Computed values

PaCo3B2 (P6/mmm) was studied in r2SCAN meta-GGA, where its theoretical band-gap energy equals 0.00 eV.
monoclinic Al2Se3 (Cc) was studied in DFT (PBE), where its ΔH_f equals -0.84 eV atom⁻¹. Measurements on it find a formation enthalpy of -566.9 kJ/mol (monoclinic, 298.15 K).
tetragonal Ba5Te3F4 (P4/mmm) was studied in r2SCAN+rVV10, where its mass density equals 5.60 g/cm3, its decomposition energy (negative if stable) equals 26 meV/atom and its cohesive energy equals 5.01 eV atom⁻¹.
orthorhombic SrTaO2N (Pmc21) was studied in DD-r2SCANH with spin-orbit coupling, where its theoretical band-gap energy equals 2.72 eV. Measurements on SrTaO2N (I4/mcm) find a band gap of 2.1 eV.
tetragonal Ba4As2O (I4mm) was studied in r2SCAN+rVV10, where its total magnetic moment per atom equals 0.00 μB/atom.
Within r2SCAN+rVV10, trigonal Rb3KNa2P2 (P3m1) is found to have a ΔH_f of -0.38 eV atom⁻¹.
orthorhombic Gd2O3 (Pnma) was studied in r2SCAN meta-GGA, where its atomic volume equals 14.9 Å^3/atom. In experiments on Gd2O3 (Ia-3), the volume is 15.70 Å³/atom (diffraction).
Within DFT (PBE), hexagonal NaSnN (P63mc) is found to have a ΔH_f of -0.06 eV atom⁻¹.
Within HSE06 hybrid DFT, orthorhombic KTiCl3 (Pnma) is found to have an average altermagnetic spin splitting (HSE06) of 0.001 eV.
Within r2SCAN meta-GGA, tetragonal Yb2U7O3N6 (I4/mmm) is found to have an atomic volume of 14.4 Å^3/atom.
HfTaCo4 (F-43m) was studied in r2SCAN meta-GGA, where its theoretical band-gap energy equals 0.00 eV.
Within RPBE against the same mixture, orthorhombic AuAsTe (P212121) (compare: mixture) is found to have a RPBE reaction energy for formation from the competing phases of 53 meV/atom.
tetragonal Zn2NF (I41/amd) was studied in HSE06 hybrid DFT, where its theoretical band-gap energy equals 1.66 eV. In the lab, Zn2NF (phase not stated) shows a band gap of 2.8 eV.
trigonal Pb7Th3Si6O25 (P3) was studied in r2SCAN meta-GGA, where its ΔH_f equals -2.67 eV atom⁻¹.
Within r2SCAN meta-GGA, ZnNH (Cc) is found to have a ΔH_f of -0.17 eV atom⁻¹.
Within DFT (PBE), orthorhombic CaTiN2 (Pmmn) is found to have an atomic volume of 13.6 Å^3/atom. When CaTiN2 (Pmmn) is measured, the volume is 13.41 Å³/atom (293 K, diffraction).